Simulation summary

PBEsol+DMFT predicts that tetragonal chromium disilicide (CrSi2) (No. 123) (remark: not the ground state) has a calculated band-gap energy of 0.0 eV. In the lab, CrSi2 (P6222) shows a band gap of 0.3 eV (300 K). GGA-PBEsol gives B1 indium nitride ((110) biaxial strain, ε = -1.6%) (remark: doubtful: the gap is so narrow that the bands may be crossed or inverted) a calculated band-gap energy of 0.1 eV. When unstrained InN (P63mc) is measured, the band gap is 0.7 eV (300 K, direct). HSE06 predicts that orthorhombic Na2AuAs (No. 63) has a calculated band-gap energy of 0.8 eV. HSE12+SOC gives tetragonal CaMgBi (No. 139) a calculated band-gap energy of 0.0 eV. LDA predicts that NiAuPb2 (P-3m1) has a calculated band-gap energy of 0.0 eV. BEEF-vdW predicts that tetragonal MoPt3Al2 (No. 123) (in the unit cell of MoRh3Al2) has a calculated band-gap energy of 0.0 eV. HSE06 predicts that orthorhombic lanthanum yttrium oxide ((001) biaxial strain, ε = +2.4%) has a calculated band-gap energy of 6.3 eV. HSEsol predicts that tetragonal PdCu2In (No. 123) has a calculated band-gap energy of 0.0 eV. GW (G0W0 from HSE06) gives triclinic Cu4Zn2Ge2Se5S3 (No. 1) a calculated band-gap energy of 1.5 eV. revM06 predicts that orthorhombic Ga3AlPAs3 (No. 25) has a calculated band-gap energy of 3.2 eV. r2SCAN+SOC gives tetragonal Ag2HgSiSe4 (No. 121) a calculated band-gap energy of 0.3 eV. GGA-PBEsol gives VSn (R-3m) (on the lattice of SiSn) a calculated band-gap energy of 0.0 eV. HISS predicts that orthorhombic CdZn2S2Se (No. 21) ((001) biaxial strain, ε = +1.5%) has a calculated band-gap energy of 2.3 eV. GGA-PBEsol predicts that Hf4CuC2S (P-6m2) has a calculated band-gap energy of 0.0 eV. GW (G0W0 from r2SCAN) predicts that orthorhombic GaAl4N5 (No. 71) has a calculated band-gap energy of 4.9 eV. GGA-PBEsol predicts that β-tellurium trioxide (remark: doubtful: two programs disagree under PBEsol) has a calculated band-gap energy of 1.3 eV. In the lab, it shows an optical gap of 3.1 eV (at an unstated temperature, by diffuse reflectance). MVS predicts that monoclinic Ag3C3N3Te2S (No. 8) has a calculated band-gap energy of 2.7 eV. evGW@r2SCAN predicts that KNaTl2I4 (P2/m) (-3% uniaxial strain along [100]) has a calculated band-gap energy of 4.9 eV. GGA-PBEsol gives rhombohedral Ti3RuCN3 (No. 160) (in the unit cell of Ti3NbCN3) a calculated band-gap energy of 0.0 eV. HSE06 gives rhombohedral In3Ga2Al2Sb7 (No. 160) a calculated band-gap energy of 0.6 eV. r2SCAN+rVV10 gives rhombohedral Zr2GaC (No. 160) a calculated band-gap energy of 0.0 eV. HSE06+D3(BJ) predicts that InSnTe3 (P-31m) has a calculated band-gap energy of 0.4 eV. AM05 gives Nb2C (P-3m1) (+0.8% biaxial strain in the (10-10) plane) a calculated band-gap energy of 0.0 eV. Experimentally, unstrained NbC0.5 (alloy, orthorhombic) has a band gap of 0 eV (a metal, no gap). QSGW predicts that monoclinic H2HgF4 (No. 12) (at 6 GPa) has a calculated band-gap energy of 7.2 eV.